DFT results

| compound | symmetry | method | lattice constant a [Å] | lattice constant c [Å] | measured |
|---|---|---|---|---|---|
| Na$_2$SrGeS$_4$ | #161 | SCAN | 23.522 | 6.915 | a = 23.543, c = 6.946 Å (296 K, diffraction) |